DFT results

formula & symmetry & lab value & method & result \\
\hline
CsRbWO$_4$ (cesium rubidium tungsten oxide) & P-3m1 & - & r²SCAN & maximum phonon frequency ω$_{max}$ at the Gamma point (no NAC) 948 cm⁻¹ \\
CaYPtSi$_3$ (calcium yttrium platinum silicide) & Imm2 & - & r²SCAN & maximum phonon frequency ω$_{max}$ at the Gamma point (no NAC) 448 cm⁻¹; frequency of the lowest-lying optical mode 97 cm⁻¹; vibrational frequency of Ca with all other atoms fixed 181 cm⁻¹ \\
SiNBr & Pca2$_1$ & - & r2SCAN+rVV10 & maximum phonon frequency ω$_{max}$ at the Gamma point (no NAC) 980 cm⁻¹; wavenumber of the most intense Raman band in the 120–400 cm⁻¹ region 186 cm⁻¹; Raman scattering efficiency of the strongest peak in the 120–400 cm⁻¹ range 332.5 10⁻⁹ per cm and steradian; total Raman dS/dΩ (non-LO modes, 120–400 cm⁻¹) 350.8 10⁻⁹ per cm and steradian; peak area of the strongest Raman mode in the 120–400 cm⁻¹ region normalized to the area of the entire spectrum 54 % \\
TlClO$_3$ & R3m & - & r²SCAN & maximum phonon frequency ω$_{max}$ at the Gamma point (no NAC) 929 cm⁻¹; wavenumber of the most intense Raman band in the 120–400 cm⁻¹ region 141 cm⁻¹; Raman scattering efficiency of the strongest peak in the 120–400 cm⁻¹ range 135.6 10⁻⁹ per cm and steradian; total Raman dS/dΩ (non-LO modes, 120–400 cm⁻¹) 135.6 10⁻⁹ per cm and steradian; peak area of the strongest Raman mode in the 120–400 cm⁻¹ region normalized to the area of the entire spectrum 23 % \\
NaInTe$_2$ (sodium indium telluride) & I4/mcm & - & r2SCAN+rVV10 & maximum phonon frequency ω$_{max}$ at the Gamma point (no NAC) 194 cm⁻¹; frequency of the lowest-lying optical mode 48 cm⁻¹; Na vibrational wavenumber (in phase with its own images) 83 cm⁻¹ \\
La-Au-Al compound LaAuAl$_3$ & I4mm & - & r²SCAN & maximum phonon frequency ω$_{max}$ at the Gamma point (no NAC) 342 cm⁻¹; frequency of the lowest-lying optical mode 83 cm⁻¹; La vibrational wavenumber (in phase with its own images) 102 cm⁻¹ \\
scheelite-type VYO$_4$ & - & highest zone-centre phonon 828 cm⁻¹ (Raman scattering) & r²SCAN & maximum phonon frequency ω$_{max}$ at the Gamma point (no NAC) 847 cm⁻¹; wavenumber of the most intense Raman band in the 120–400 cm⁻¹ region 349 cm⁻¹; Raman scattering efficiency of the strongest peak in the 120–400 cm⁻¹ range 301.9 10⁻⁹ per cm and steradian; total Raman dS/dΩ (non-LO modes, 120–400 cm⁻¹) 822.2 10⁻⁹ per cm and steradian; peak area of the strongest Raman mode in the 120–400 cm⁻¹ region normalized to the area of the entire spectrum 19 % \\
RbLaMo2O8 & P4/nnc & - & r²SCAN & maximum phonon frequency ω$_{max}$ at the Gamma point (no NAC) 937 cm⁻¹; wavenumber of the most intense Raman band in the 120–400 cm⁻¹ region 315 cm⁻¹; Raman scattering efficiency of the strongest peak in the 120–400 cm⁻¹ range 146.0 10⁻⁹ per cm and steradian; total Raman dS/dΩ (non-LO modes, 120–400 cm⁻¹) 443.0 10⁻⁹ per cm and steradian; peak area of the strongest Raman mode in the 120–400 cm⁻¹ region normalized to the area of the entire spectrum 15 % \\
CdTi$_3$N$_2$ (cadmium titanium nitride) & P6$_3$/mmc & - & r²SCAN & maximum phonon frequency ω$_{max}$ at the Gamma point (no NAC) 586 cm⁻¹; frequency of the lowest-lying optical mode 59 cm⁻¹; root mean square phonon frequency ω$_{rms}$ 357 cm⁻¹ \\
tetragonal LaOF & - & - & r²SCAN & maximum phonon frequency ω$_{max}$ at the Gamma point (no NAC) 490 cm⁻¹; wavenumber of the most intense Raman band in the 120–400 cm⁻¹ region 350 cm⁻¹; Raman scattering efficiency of the strongest peak in the 120–400 cm⁻¹ range 98.1 10⁻⁹ per cm and steradian; total Raman dS/dΩ (non-LO modes, 120–400 cm⁻¹) 253.3 10⁻⁹ per cm and steradian; peak area of the strongest Raman mode in the 120–400 cm⁻¹ region normalized to the area of the entire spectrum 27 % \\
CaPt$_2$As$_2$ (calcium platinum arsenide) & P4/nmm & - & r²SCAN & maximum phonon frequency ω$_{max}$ at the Gamma point (no NAC) 227 cm⁻¹; frequency of the lowest-lying optical mode -55 cm⁻¹ \\
Li$_2$MgCl$_4$ (lithium magnesium chloride) & Imma & - & r²SCAN & maximum phonon frequency ω$_{max}$ at the Gamma point (no NAC) 389 cm⁻¹; wavenumber of the most intense infrared absorption band 263 cm⁻¹; strength of the most intense infrared absorption line normalised to the summed strength of all lines 18 %; I$_{IR}$ of the most intense line 363 km/mol per formula unit; volume-normalized sum of all IR mode intensities 14.04 km/mol per Å³ \\